Hf1 O8 Si2 Zr1 (Cm, No. 8) / WC / calculated lowest direct band-gap energy E_dir 4.490 eV
Ca1 O6 Ta1 V1 (F-43m, No. 216) / PBEsol (remark: doubtful) / harmonic mean of the directional hole effective masses 1.379 m₀
hafnium dioxide (P42/nmc, No. 137), +1% [001] uniaxial strain / PET-OMAD-S (machine-learned potential) (remark: without LO-TO splitting) / highest optical phonon frequency at Γ 656 1/cm; vs experimental value: unstrained HfO2 (P21/c): highest zone-centre phonon = 773 cm⁻¹ (Raman scattering)
Re1 W1 (Cmmm, No. 65), ε_biax = +1% in the (100) plane / SevenNet-l3i5 (machine-learned potential) / lowest optical phonon frequency at Γ (imaginary shown as negative) 54.21 1/cm
Cd2 Mg2 S3 Te1 (P3m1, No. 156) / MACE-MPA-0 (machine-learned potential) / bulk modulus 45 GPa
Ge1 O6 Zr2 (Immm, No. 71) / PBE / calculated lowest direct band-gap energy E_dir 1.012 eV
O9 Pb3 Ti2 Zr1 (Pmm2, No. 25), ε_biax = -2% in the (100) plane / PBE / calculated lowest direct band-gap energy E_dir 2.198 eV
SrRuO3 (I4/mcm), -2.4% biaxial strain in the (100) plane / PBE / c lattice constant 7.840 Å / mass density 6.504 g/cm3 / ⟨dNN⟩ 2.089 Å / min. O–1NN distance 1.960 Å / distance from oxygen to the furthest atom in its first coordination sphere 1.998 Å / εzz (z normal to the (100) plane) 2.326 %; vs experimental value: unstrained SrRuO3 (orthorhombic perovskite, Pnma): density = 6518 kg/m³
B20 cobalt monosilicide, ε_biax = +3.6% in the (001) plane / MACE-MPA-0 (machine-learned potential) / total energy per atom referenced to zero strain 34.50 meV atom⁻¹ / avg. in-plane stress (+ = tension) 13.15 GPa
Al2 Ga1 N4 Sc1 (P3m1, No. 156) / PBE / harmonic mean of the directional hole effective masses 0.831 m₀
Co1 Cu2 Ni1 (Pmm2, No. 25) / EAM (force field) / GH 65.02 GPa / Young's modulus (Voigt–Reuss–Hill average) 169.1 GPa / isotropic Poisson ratio (VRH) 0.300 / speed of sound (longitudinal, polycrystalline) 5.060 km/s / polycrystalline transverse sound velocity 2.704 km/s / elastic Debye temperature θD 399.2 K
Mo3 Nb1 S8 (Pmm2, No. 25), +4.5% strain along the [001] axis, no transverse cell relaxation / GFN1-xTB (tight binding) (remark: doubtful: it relaxed to a cell whose proportions differ from the given one's by over 8%) / density of states within about 0.4 eV of the Fermi energy 0.326 states/eV per atom / total energy per atom referenced to zero strain 14.26 meV atom⁻¹ / σ (uniaxial, tension positive) 5.428 GPa
Ge1 Pb3 Sn4 (Pm, No. 6) / PBE+D3(BJ) / density of states within about 0.2 eV of the Fermi energy 0.205 states/eV per atom
Cu2 O2 Pb1 (C2/c, No. 15) / PBE / average volume per atom 16 Å^3/atom; vs experimental value: volume = 15.08 Å³/atom (diffraction)
Na4 O9 P2 Ti1 (Cmme, No. 67), -1% [001] uniaxial strain / PW91 / calculated band gap 2.9 eV
GaAgTe2 (P-421m) / PBE / enthalpy of formation -0.1 eV per atom; vs experimental value: GaAgTe2 (I-42d): formation enthalpy = -140.2 kJ/mol
Al1 C3 Hf5 Si1 (R3m, No. 160), ε_biax = -1% in the (0001) plane / PBEsol / average volume per atom 15 Å^3/atom
magnesium silicon nitride (R3m, No. 160) / GW (G0W0@PBEsol) / calculated lowest direct band-gap energy E_dir 2.946 eV; vs experimental value: MgSiN2 (Pna21): smallest direct gap = 6.35 eV (film, optical transmittance)
Pd1 Si4 Ti2 Zr1 (Pm, No. 6), -3% [010] uniaxial strain / PBEsol / calculated band gap 0.0 eV
Al3 In1 N4 (Cm, No. 8), +1.5% strain along the [010] axis, no transverse cell relaxation / mBJ / calculated band gap 3.2 eV
Pb4 Sn1 Te5 (C2/m, No. 12), ε_biax = +0.5% in the (100) plane / PBEsol (remark: doubtful) / harmonic mean of the directional hole effective masses 0.088 m₀
Co1 Ru3 (Immm, No. 71) / TPSS (remark: doubtful: it includes the strain energy of another functional's geometry) / enthalpy of formation 0.4 eV per atom
Ga1 In3 Se2 Te2 (F222, No. 22), -2% [001] uniaxial strain / r2SCAN / distance from indium to the furthest atom in its first coordination sphere 3.524 Å / mean transverse normal strain 0.417 %
tin monotelluride (Pm-3m, No. 221) / LDA / speed of sound (longitudinal, polycrystalline) 3.096 km/s / polycrystalline transverse sound velocity 1.375 km/s / elastic Debye temperature θD 152.8 K; vs experimental value: SnTe (Fm-3m): longitudinal speed of sound = 3005 m/s, or 3.005 km/s, transverse speed of sound = 1750 m/s (ultrasonic pulse echo); SnTe (phase not stated): Debye temperature = 141 K (85 to 250 K, from 125Te recoil-free fraction, Debye model, Mössbauer recoil-free fraction)